Calculated properties

La8Al2Sb2SeS3 in C2/m was studied in SG4, where its near-Fermi-level density of states (DOS, window half-width ≈ 0.4 eV) equals 0.598 states/eV per atom.

C8O4Se2 in Pnnm was studied in rVV10, where its formation energy per atom equals -0.10 eV/atom.

C16H4F10N4 in P-1 (at 2 GPa) was studied in r2SCAN+D3(BJ), where its mean atomic volume equals 9.6 Å^3/atom. When C16H4F10N4 (P-1) at ambient pressure is measured, the volume is 10.82 Å³/atom (100 K, diffraction).

Within PBEsol+DMFT, Mn2Al3Ga3 in Cmm2 is found to have a max. long-lived d moment (PM state) of 1.821 μ_B and a highest instantaneous on-site magnetic moment of the d electrons of 2.483 μ_B.